Calculated properties

PBEsol gives ScAl3N4 (Pm-3m) a vt (polycrystal) of 6.877 km s⁻¹ and an elastic-constant Debye temperature TD of 1078 K.
PBEsol predicts that K3AgCl4 (Pm-3m) (remark: doubtful: the cell and its end members may not have kept one structure) has an AgCl–KCl mixing energy (Fm-3m endmembers as reference) of 66.07 meV atom⁻¹.
PBEsol+D3(BJ) gives AlB2N3 (No. 119) (biaxially strained by +0.5% in the (100) plane) an electron effective mass of 0.42 m_0.
PBE gives the mercury germanide Hg2Ge (No. 225) an elastic tensor component C44 of 2.54 GPa and a polycrystalline Poisson's ratio ν (Hill average) of 0.455.
PBEsol gives Mg2Si (Fm-3m) (-2.25% biaxial strain in the (001) plane) a cell volume per atom of 20.3 Å³ per atom. Experiment gives unstrained Mg2Si (Fm-3m) a volume of 21.22 Å³/atom (diffraction).
PW91 predicts that TiAl3 (I4/mmm) (on the lattice of VAl3) has a density of states N(E) averaged over approximately EF ± 0.2 eV of 0.429 states/eV per atom and a mean Fermi speed of 4.557 10⁵ m/s.
PBEsol predicts that GaBAs2 (No. 160) has an elastic tensor component C33 of 227.4 GPa, an elastic tensor component C44 of 58.53 GPa, a polycrystalline Poisson's ratio ν (Hill average) of 0.217, a Vickers hardness HV from an empirical formula of 9.774 GPa, a polycrystalline longitudinal sound velocity of 5.801 km s⁻¹ and a vt (polycrystal) of 3.488 km s⁻¹.
WC predicts that fluorite CdF2 (at 10 gigapascals) has a cell volume per atom of 12.2 Å³ per atom. As measured, CdF2 (Fm-3m) at ambient pressure has a volume of 13.03 Å³/atom (diffraction).
PBEsol gives ordered In0.25Al0.75As (No. 215) a formation energy of -0.37 eV atom⁻¹.
r²SCANh predicts that ceria (CeO2) has a calculated energy band gap of 3.05 eV. Experiment gives it a band gap of 3.2 eV (fluorite, single crystal, UV-visible absorption).
PBE predicts that W has a density of states N(E) averaged over approximately EF ± 0.2 eV of 0.458 states/eV per atom, a mean Fermi speed of 8.263 10⁵ m/s, a free-carrier plasma energy averaged over all directions of 7.780 eV and a product of resistivity and electron mean free path, averaged over directions of 7.961 10⁻¹⁶ Ω m². As measured, it has a plasma energy of 6.2 eV (295 K, Drude fit). As measured, W (Im-3m) has a product of resistivity and mean free path of 10.1 10⁻¹⁶ Ω m² (film, by Fuchs' model, Fuchs-Sondheimer fit of resistivity against thickness).
HSE06@PBE predicts that reidite (ZrSiO4) has a calculated direct band gap of 6.522 eV.